DFT results

| crystal | space group | case | measured | theory | remark | result |
|---|---|---|---|---|---|---|
| tetragonal LaHg3Al | I4mm, #107 | +1% biaxial strain parallel to (001) | - | PBEsol | - | calculated electronic band gap 0.0 eV |
| monoclinic Mg5ZnS2Te4 | Cm, #8 | - | - | HISS | - | calculated electronic band gap 2.9 eV |
| monoclinic CuZr2 | C2/m, #12 | at p = 5 GPa | CuZr2 (I4/mmm) at ambient pressure: volume 19.33 Å³/atom (diffraction) | PET-MAD-S 1.6 (machine-learned potential) | - | cell volume per atom 19 Å3/atom |
| triclinic Zr2SnS5Te | P1, #1 | - | - | r2SCAN+D3(BJ) | - | density 4.332 g/cc; mean NN distance 2.572 Å; a 6.435 Å; cell length b 6.510 Å; c 7.169 Å; average distance from the Zr site to its 5 nearest neighbors 2.563 Å |
| monoclinic KNaAg2C4N4 | P2/m, #10 | at p = 6 GPa | - | PET-OMat-S (machine-learned potential) | - | lowest zone-center optical phonon frequency (negative if imaginary) 25.56 cm^-1 |
| SnO2 | C2/m | - | SnO2 (P42/mnm): band gap 3.6 eV (bulk) | N12 | - | calculated electronic band gap 1.5 eV |
| orthorhombic SrAu2GaSn | Imm2, #44 | - | - | r2SCAN+rVV10 | - | average DOS within approximately ±0.2 eV of the Fermi level 0.437 states/eV per atom |
| K2CdSnS4 | C2 | +1.6% uniaxial strain along [010] | unstrained K2CdSnS4 (monoclinic): band gap 2.2 eV | TASK | - | calculated electronic band gap 3.3 eV |
| monoclinic Hf2ZrS2Se4 | C2/m, #12 | - | - | TASK | doubtful | electron band mass 0.57 m₀ |
| orthorhombic Ba2NaO3 | Immm, #71 | - | - | HSE06 | - | average DOS within approximately ±0.2 eV of the Fermi level 0.873 states/eV per atom |
| trigonal In4Ga2P3As3 | P3m1, #156 | - | - | LDA | - | c44 30.14 GPa; Poisson's ratio from the Hill-averaged bulk and shear moduli 0.286; empirically predicted hardness HV 5.100 GPa; longitudinal sound velocity vl (polycrystalline) 4.664 km s⁻¹; transverse acoustic velocity vT in polycrystalline form 2.553 km s⁻¹; θD from the mean sound velocity 291.9 K |
| tetragonal RuCo2Al3 | P4/mmm, #123 | - | - | PBEsol | without LO-TO splitting | top zone-centre optical mode 415 cm^-1 |